Crystal; Symmetry; System; Method; Result; expt.
InAl3PAs3; P3m1; -; HSE06; calculated band-gap energy 1.76 eV; -
Zr3IrCoNiAl3; P-62c; -; mBEEF; atomic volume 16.0 Å3/atom; -
Hf2ZrTi3Sn3; Amm2; -; optB88-vdW; electronic DOS in a window of about ±0.2 eV centered on the Fermi energy 0.641 states/eV per atom; -
Ba3SrAu2O; C2/m; under uniaxial strain of +1% in the [010] direction, other dimensions fixed; vdW-DF-cx; electronic DOS in a window of about ±0.2 eV centered on the Fermi energy 0.745 states/eV per atom; -
MoW3Se7Te; P3m1; -; HSE06+D3(BJ); calculated band-gap energy 1.16 eV; -
Mg2LiCd3Cu2; C222; -; vdW-DF-C09; atomic volume 16.9 Å3/atom; -
CsNa2SbSe4; I-42m; under uniaxial strain of +1.6% in the [100] direction, other dimensions fixed; PBEsol; CBM effective mass 0.74 m₀; -
C10H8N6; P2_1; P = 1 GPa; rVV10; atomic volume 9.5 Å3/atom; C10H8N6 (P21) at ambient pressure: volume = 9.85 Å³/atom (296 K, diffraction)